DFT results

Crystal; Space group; System; Theory; Average volume per atom [A^3/atom]; expt.
LaPt2PdSi2; P-3m1, trigonal; -; r2SCAN+SOC; 18.0; -
AlGa3O6; Pc; -; HSE; 9.1; -
RbTaSe2; P-6m2, hexagonal; -; SCAN; 23.5; -
LiBSe2; I-42d, tetragonal; at 1.5 GPa; LDA; 16.9; -
ordered MgHfAs0.5P1.5; Pm, monoclinic; at 6 GPa; GGA-PBEsol; 17.6; -
ordered Ba0.25Sr0.5Ca0.25Te; Cmmm, orthorhombic; -; HSE; 37.7; -
MgScPt; Cmcm, orthorhombic; -4.5% equibiaxial strain in (001); HSE; 17.9; -
CuGaI4; I-4, tetragonal; at 2 GPa; HSE; 33.7; CuGaI4 (I-4) at ambient pressure: volume 35.91 Å³/atom (diffraction)